{"formula": "orthorhombic SnInTlS4", "sg": "Pmma", "xc": "r2SCAN", "E_form [eV/atom]": -0.6}
{"formula": "YMgCu4", "sg": "F-43m", "xc": "r2SCAN", "E_form [eV/atom]": -0.2}
{"formula": "hexagonal Sn2Pd6Ge", "sg": "P-62m", "case": "no spin", "xc": "r2SCAN", "E_form [eV/atom]": -0.5}
{"formula": "monoclinic Cs9I7", "sg": "C2/m", "xc": "r2SCAN", "E_form [eV/atom]": -1.5}
{"formula": "hexagonal SnRa2Na4As4", "sg": "P63cm", "xc": "r2SCAN+rVV10", "E_form [eV/atom]": -0.7}
{"formula": "monoclinic BaBiO4B", "sg": "P21/m", "xc": "r2SCAN", "E_form [eV/atom]": -2.4}
{"formula": "orthorhombic Mn3O4", "sg": "Cmmm", "xc": "r2SCAN", "E_form [eV/atom]": -2.0, "expt.": "Mn3O4 (spinel): formation enthalpy = -1388 kJ/mol"}
{"formula": "orthorhombic BaRaSiSeS3", "sg": "Pnma", "xc": "r2SCAN+rVV10", "E_form [eV/atom]": -1.8}
{"formula": "hexagonal SnAgLu", "sg": "P63mc", "xc": "r2SCAN", "E_form [eV/atom]": -0.5}
{"formula": "cubic InCd4Sm", "sg": "F-43m", "xc": "r2SCAN", "E_form [eV/atom]": -0.1}
{"formula": "orthorhombic Cr2Mn2MgO8", "sg": "Imm2", "xc": "r2SCAN+U", "E_form [eV/atom]": -2.2}
{"formula": "KCrCl3", "sg": "Cc", "xc": "r2SCAN+U+rVV10", "E_form [eV/atom]": -1.7, "expt.": "KCrCl3 (phase not stated): formation enthalpy = -203.7 kcal/mol"}
{"formula": "YZrAu2", "sg": "Fm-3m", "xc": "PBE", "E_form [eV/atom]": -0.6}
{"formula": "tetragonal RbBF4", "sg": "P4/n", "xc": "r2SCAN", "E_form [eV/atom]": -3.2, "expt.": "RbBF4 (Pnma): formation enthalpy = -1880 kJ/mol"}
{"formula": "Al4AsP3", "sg": "Pm", "xc": "HSEsol", "E_form [eV/atom]": -0.7}
{"formula": "orthorhombic FeLiCl3", "sg": "Amm2", "xc": "r2SCAN+rVV10", "E_form [eV/atom]": -1.5}
{"formula": "alpha-HgNa", "xc": "PBE", "E_form [eV/atom]": -0.3, "expt.": "formation enthalpy = -47.3 kJ/mol (powder, 291 K, calorimetry)"}
{"formula": "rhombohedral NaGeH3", "sg": "R3m", "xc": "r2SCAN", "E_form [eV/atom]": 0.0}
{"formula": "cubic Sc3Te", "sg": "Pm-3n", "xc": "PBE", "E_form [eV/atom]": -0.4}
{"formula": "orthorhombic Ag2Cu2Mn2La13", "sg": "Immm", "xc": "r2SCAN", "E_form [eV/atom]": 0.0}
{"formula": "tetragonal Al2FeMn", "sg": "I4/mmm", "xc": "r2SCAN", "E_form [eV/atom]": -0.3}
{"formula": "rhombohedral WZnBa2O6", "sg": "R-3m", "xc": "PBEsol", "E_form [eV/atom]": -2.5}
{"formula": "rhombohedral Al2MgO4", "sg": "R3m", "xc": "HSE06", "E_form [eV/atom]": -3.1, "expt.": "Al2MgO4 (Fd-3m): formation enthalpy = -2299.1 kJ/mol (298.15 K, oxide melt solution calorimetry)"}
{"formula": "Dy2Ga7Ge5", "sg": "P1", "xc": "r2SCAN", "E_form [eV/atom]": -0.3}
{"formula": "tetragonal NpLi2As2", "sg": "I4/mmm", "xc": "PBE", "E_form [eV/atom]": -0.6}
{"formula": "trigonal V2Be2KRbO8", "sg": "P-3m1", "xc": "r2SCAN+rVV10", "E_form [eV/atom]": -2.7}
{"formula": "triclinic MoCl5", "sg": "P-1", "xc": "r2SCAN+U+rVV10", "E_form [eV/atom]": -0.9, "expt.": "MoCl5 (C2/m): formation enthalpy = -126 kcal/mol (298 K)"}
{"formula": "U4Ge2C3", "sg": "P4/mmm", "xc": "PBE", "E_form [eV/atom]": -0.1}
{"formula": "cubic HgNb3", "sg": "Pm-3n", "xc": "r2SCAN", "E_form [eV/atom]": 0.1}
{"formula": "rock-salt PbTe", "sg": "Fm-3m", "xc": "r2SCAN+rVV10", "E_form [eV/atom]": -0.5, "expt.": "formation enthalpy = -16.4 kcal/mol, or -0.356 eV/atom (298 K)"}
{"formula": "Fe3O2Br5", "sg": "Cm", "xc": "r2SCAN+U+rVV10", "E_form [eV/atom]": -0.8}
{"formula": "cubic IrFe", "sg": "Pm-3m", "xc": "PBE", "E_form [eV/atom]": 0.0}